Calculations on ReW2O9 (space group P-3m1) with DFT (LDA) yield a formation energy of -2.30 eV per atom.
With DFT-r2SCAN, we obtain for CaLaAlO4 (space group I4mm) a V/N of 12.1 Å³/atom.
With DFT-PBE, we obtain for the (001) surface of W2GeSi3 (space group Imma) (8.0 Å film) an avg. NN distance rNN of 2.556 angstrom, an extent of the slab's atomic coordinates along the surface normal of 7.216 angstrom and a min. internuclear distance of 2.483 angstrom.
With DFT (LDA), we obtain for AlIn2GaSe4 (space group I222) (remark: doubtful: it includes the strain energy of another functional's geometry) a formation energy referenced to the I-42m phases of In3GaSe4 and Al3GaSe4 of 76.82 meV atom⁻¹.
With DFT (LDA), we obtain for a 2D sheet of InGaSeTe (space group Cm) (1 layer) an EA of 4.50 eV.
Calculations on SnGeSi4O12 (space group C2) with SevenNet-l3i5 (machine-learned potential) yield a V/N of 14.2 Å³/atom.
With PW91, we obtain for the (100) surface of CoNiB2 (space group C2/m) (10.8 Å film) a work function Φ of 4.79 eV.
Calculations on the (11-20) surface of Cr2Te3 (space group R-3) (13.5 Å film) with DFT-PBEsol yield an avg. NN distance rNN of 2.643 angstrom, an extent of the slab's atomic coordinates along the surface normal of 12.40 angstrom and a min. internuclear distance of 2.586 angstrom.
Calculations on In-site Cd in InGa2PAs2 (space group P3m1) (1 in 4) with DFT-PBE yield a calculated E_gap (HOMO-LUMO) of 0.000 eV.
With DFT-HSE06, we obtain for the (110) surface of CsCl-type TiZn (4.4 Å film) a calculated energy gap of 0.00 eV.
With DFT (LDA), we obtain for Cu3TaSe2S2 (space group Cmm2) (remark: doubtful: it includes the strain energy of another functional's geometry) a formation energy referenced to the P-43m phases of Cu3TaSe4 and Cu3TaS4 of -5.716 meV atom⁻¹.
Calculations on a neutral O-site vacancy in rutile-type IrO2 (24-atom cell) with DFT-PBE yield a DOS within ~0.4 eV of EF of 0.472 states/eV per atom.
With DFT (LDA), we obtain for SnBiSbS4 (space group R3m) a V/N of 23.6 Å³/atom.
Calculations on neutral S on the Ge site in a sheet of GeS (32-atom cell, S-rich) with DFT-PBE yield an E_form of 1.15 eV.
Calculations on HfTi3Si3Ge (space group Pm) with SCAN (remark: doubtful: it includes the strain energy of another functional's geometry) yield a formation energy of -0.75 eV per atom.
Calculations on Ge3Si3N8 (space group Cc) with DFT-PBE yield an a of 8.079 angstrom, a lattice constant b of 13.93 angstrom and a length of lattice vector c of 5.825 angstrom.
Calculations on B2 ScAl with RPBE yield a DOS within ~0.2 eV of EF of 0.391 states/eV per atom and a mean magnitude of the group velocity on the Fermi surface of 4.600 10⁵ m/s.
Calculations on neutral interstitial Si in Si4GeC3 (space group P-43m) (32-atom cell) with RPBE+D3 yield a DOS within ~0.4 eV of EF of 0.076 states/eV per atom.
With SevenNet-l3i5 (machine-learned potential), we obtain for PtPdSi2 (space group P21/m) a formation energy of -0.61 eV per atom.
Calculations on the (001) surface of CoNiSi4 (space group C2/m) (19.3 Å film) with DFT-PBEsol yield a work function Φ of 5.08 eV.
With PBE+D3(BJ), we obtain for a 2D sheet of As2Te3 (space group C2/m) (2 layers) an energy of cleavage of 0.60 J m⁻².
Experimentally, Al2SiO5 (Pnma) has a = 7.675, b = 5.775, c = 7.486 Å (diffraction, on the paper's own axes). With DFT-r2SCAN, we obtain for sillimanite (Al2SiO5) (space group Pnma) an a of 7.666 angstrom, a lattice constant b of 5.766 angstrom and a length of lattice vector c of 7.493 angstrom.
Calculations on Cu-site Ag in CuOsO3 (space group R-3c) (1 in 8) with DFT-PBE yield a DOS within ~0.4 eV of EF of 0.698 states/eV per atom.
With DFT-HSE06, we obtain for the (100) surface of In2Al3P5 (space group Imm2) (4.0 Å film) a calculated energy gap of 2.74 eV.